At the MACE-MPA-0 (machine-learned potential) level, Ga3In3N4Sb2 (Cm, monoclinic) (+3% (100) biaxial strain) shows an elastic strain energy of 8.509 meV/atom and a mean biaxial stress (tension positive) of 2.198 GPa.

According to HSE06@PBE, CaClF (F-43m, cubic) has a computed minimum direct energy gap of 8.447 eV.

According to WC, the tungsten tantalum nitride W2TaN3 (P-6m2, hexagonal) has a cell volume per atom of 10 Å³ per atom.

At the LAK level, SrPbO3 (Pm-3m) shows a computed band gap of 0.0 eV. In the lab, SrPbO3 (Pnma) shows a band gap of 1.76 eV (optical).

At the PET-OMat-S (machine-learned potential) level, ScSn3Si4 (Pm-3m) (+1.5% biaxial strain in the (001) plane) shows a cell volume per atom of 23 Å³ per atom.

At the MEAM (force field) level, Li7Mg (P-6m2) (+1.6% biaxial strain in the (0001) plane) shows a cell volume per atom of 21 Å³ per atom.

At the PET-OMAD-S+D3(BJ) (machine-learned potential) level, the magnesium zinc oxide Mg2ZnO3 (P-3m1, trigonal) (under biaxial strain of +2.4% in the (0001) plane, other dimensions fixed) shows an elastic strain energy of 14.32 meV/atom and a mean biaxial stress (tension positive) of 9.523 GPa.

According to PET-MAD-S 1.6 (machine-learned potential), CdGeMgO6Sn (R3, rhombohedral) (uniaxial strain ε = +2% along [1-100]) has an elastic strain energy of 3.387 meV/atom and an axial stress under uniaxial loading (tensile positive) of 5.010 GPa.